Computed values

r²SCAN gives CuU3O10 (space group #2) a largest atomic moment of 0.67 μB, a magnetisation of 0.00 T and a lead of parallel spins over the best other order of -2 meV per magnetic atom.

r²SCAN+rVV10 predicts that BaHgSe2 (space group #205) has a shear modulus of 10 GPa and a Young's modulus of 27 GPa.

r²SCAN gives Sc3FeC4 (space group Immm) a formation energy of -0.50 eV/atom.

GGA-PBE predicts that CuS (space group #142) (ISPIN = 1) has a volume of 15.8 Å³/atom. In the lab, CuS (P63/mmc) shows a volume of 16.82 Å³/atom (55 K, diffraction).

GGA-PBEsol predicts that ZnCr2TeSe3 (space group #166) has a density of 5.93 g/cm³ and a states at Fermi level of 0.07 per eV per atom.

r²SCAN predicts that AgTiF6 (space group #5) has a formation energy of -2.71 eV/atom.

r²SCAN+U predicts that Ba2Fe3O7 (space group #160) has a calculated least direct gap of 3.12 eV.

r²SCAN+U predicts that CoMn2MoO6 (space group #146) has a magnetic moment of 0.70 μB/atom.

DD-r²SCANH with spin-orbit coupling gives Na3SbO4 (space group #13) a calculated band gap of 6.06 eV.

HSE predicts that LuBiCl6 (space group #149) has a formation energy of -1.74 eV/atom.

Slack's formula on r²SCAN+rVV10's elastic constants predicts that TlCoMn3O8 (space group R-3m) has a lattice thermal conductivity at 300 K by Slack's formula of 1.4 W/(m K).

r²SCANh predicts that Cs2CuFeBr6 (space group #139) has a largest atomic moment of 3.95 μB and a magnetisation of 0.00 T.